DFT results

Q: What does r2SCAN+D3(BJ) give for InBr2I (space group #2) (P = 2 GPa) (remark: without LO-TO splitting)?
A: The maximum zone-center phonon frequency (no LO-TO splitting) is 252 1/cm.

Task: estimate the optPBE-vdW result for PdAl2 (space group #225).
Answer: atomic volume 17.6 Å³ per atom

Task: estimate the PBEsol result for In2Si (space group #12) (remark: without LO-TO splitting).
Answer: maximum zone-center phonon frequency (no LO-TO splitting) 332 1/cm

Task: estimate the PET-OMat-S (machine-learned potential) result for HfAuCuIn (space group #216).
Answer: isotropic shear modulus μ (Hill approximation) 30.44 GPa, Young's modulus (Voigt–Reuss–Hill average) 84.34 GPa, single-crystal elastic constant C11 140.1 GPa, single-crystal elastic constant C12 113.8 GPa, single-crystal elastic constant C44 52.80 GPa and VRH Poisson's ratio 0.385

Q: What does PBEsol give for Sr3SSe2 (space group #71) (remark: doubtful)?
A: The electron effective mass m* is 0.38 m_e.

Task: estimate the HSE06 result for RuPt (space group I41/amd).
Answer: near-Fermi-level density of states (DOS, window half-width ≈ 0.2 eV) 0.734 states/eV per atom and average Fermi velocity 5.989 10⁵ m/s

Task: estimate the PBEsol result for Ba2CuO3 (space group #71).
Answer: atomic volume 16.5 Å³ per atom

Q: What does HSE12s+SOC give for PtTiNb2S8 (space group #156)?
A: The calculated band gap is 0.00 eV.

Q: What does WC give for LaNbO4 (space group #88)?
A: The calculated band gap is 4.17 eV.
In experiments on LaNbO4 (C2/c), the optical gap is 4.35 eV (from a fit that allows for excitons, at an unstated temperature, by diffuse reflectance, on a powder).

Task: estimate the MS2 result for Sr2Ir (space group Fm-3m).
Answer: near-Fermi-level density of states (DOS, window half-width ≈ 0.2 eV) 0.901 states/eV per atom and average Fermi velocity 3.522 10⁵ m/s

Task: estimate the r2SCAN result for HfPdZn2 (space group #216).
Answer: atomic volume 15.8 Å³ per atom

Task: estimate the r2SCAN result for hexagonal ZnTe (space group #186) (remark: doubtful: two programs disagree under PBEsol).
Answer: phonon thermal conductivity along the c-axis at 300 K 17.59 W/m-K
As measured, ZnTe (cubic, F-43m) has a thermal conductivity of 0.18 W/(cm K) (300 K).